First-principles data

MS2 predicts that RbAuSe (space group Cmcm, No. 63) has an atomic volume of 33 Å3/atom. In the lab, RbAuSe (Cmcm) shows a volume of 31.76 Å³/atom (diffraction).

DFT (LDA) predicts that Cd3ZnS2Te2 (space group R3m, No. 160) has an atomic volume of 27 Å3/atom.

DFT-PBEsol gives Sr2CrWO6 (space group I4/m, No. 87) an atomic volume of 12 Å3/atom.

PBEsol+D3(BJ) predicts that Cs2Na2STe (space group P4mm, No. 99) has an atomic volume of 32 Å3/atom.

DFT-PBEsol predicts that Hf3Ti6CN2 (space group C2/m) has an atomic volume of 15 Å3/atom.

BEEF-vdW gives RuRhAl2 (space group P4/mmm) an atomic volume of 14 Å3/atom.

DFT-HSE06 predicts that Hf2TiSiC4 (space group P3m1) (at 2 GPa) has an atomic volume of 14 Å3/atom.

TM gives cadmium indium telluride (CdIn2Te4) (space group I-42m, No. 121) an atomic volume of 35 Å3/atom. Experiment gives CdIn2Te4 (I-4) a volume of 34.10 Å³/atom (diffraction).

MACE-MPA-0 (machine-learned potential) gives TiCrNiAl (space group F-43m) (-1.2% uniaxial strain along [001]) an atomic volume of 13 Å3/atom.

DFT-r2SCAN predicts that GaAl2N3 (space group I-4m2) has an atomic volume of 11 Å3/atom.

DFT-r2SCAN gives Ba2Sr2AsSe2I (space group P2/m, No. 10) an atomic volume of 36 Å3/atom.

DFT-PBEsol gives InGa2N2As (space group Imm2, No. 44) (-0.75% biaxial strain parallel to (001)) an atomic volume of 16 Å3/atom.

rigid-ion Morse (force field) gives SnGeO4 (space group Pmmm, No. 47) an atomic volume of 11 Å3/atom.

PET-MAD-S 1.6 (machine-learned potential) gives GaAl3Sb4 (space group P3m1, No. 156) an atomic volume of 29 Å3/atom.

DFT-PBEsol gives In3Al3PAs5 (space group P3m1, No. 156) an atomic volume of 25 Å3/atom.

B1WC predicts that GaAl3As3Sb (space group P3m1, No. 156) has an atomic volume of 24 Å3/atom.

DFT-PBEsol gives Pb2Fe2OS2F2 (space group I4/mmm, No. 139) (P = 4 GPa) an atomic volume of 15 Å3/atom.

OFR2 predicts that RuAl2 (space group Fm-3m, No. 225) has an atomic volume of 16 Å3/atom.

revTPSS predicts that Hf4N (space group Pm-3m, No. 221) (uniaxial strain ∥ [001]: -2.25%) has an atomic volume of 18 Å3/atom.

DFT-PBEsol predicts that Ba2NbSnO6 (space group Fm-3m, No. 225) has an atomic volume of 15 Å3/atom.

DFT (LDA) gives Hg2ZnSe3 (space group P3m1, No. 156) an atomic volume of 26 Å3/atom.

DFT (LDA) predicts that Rb2MoCl4Br2 (space group I4/mmm, No. 139) has an atomic volume of 26 Å3/atom.

DFT-PBEsol gives EuMg2Au (space group Cmcm, No. 63) an atomic volume of 24 Å3/atom.

HSE06+D3(BJ) predicts that orthorhombic copper germanate (+1% biaxial strain parallel to (001)) (remark: not the ground state) has an atomic volume of 12 Å3/atom. Experiment gives unstrained CuGeO3 (Pmma) a volume of 11.95 Å³/atom (diffraction).

PET-OMat-S+D3(BJ) (machine-learned potential) predicts that KCd2AlSe4 (space group I-4, No. 82) (P = 2 GPa) has an atomic volume of 28 Å3/atom.

EAM (force field) predicts that Ta4Mo (space group R-3m, No. 166) (uniaxial strain ∥ [11-20]: +0.75%) has an atomic volume of 18 Å3/atom.

MACE-MPA-0 (machine-learned potential) predicts that MgZn4Te3Se2 (space group P1, No. 1) has an atomic volume of 28 Å3/atom.

PET-MAD-S 1.6+D3(BJ) (machine-learned potential) predicts that FrBrCl (space group C2/m, No. 12) (P = 3 GPa) has an atomic volume of 35 Å3/atom.

DFT-HSE06 gives HfTiTa6Si4 (space group Amm2, No. 38) an atomic volume of 16 Å3/atom.

PET-OMat-S+D3(BJ) (machine-learned potential) gives LiAgSe (space group Cmme) an atomic volume of 21 Å3/atom.

r²SCAN+rVV10 predicts that TiCu2Pt2 (space group I4/mmm, No. 139) has an atomic volume of 14 Å3/atom.

DFT-r2SCAN predicts that AgLaPtAu (space group R3m, No. 160) has an atomic volume of 22 Å3/atom.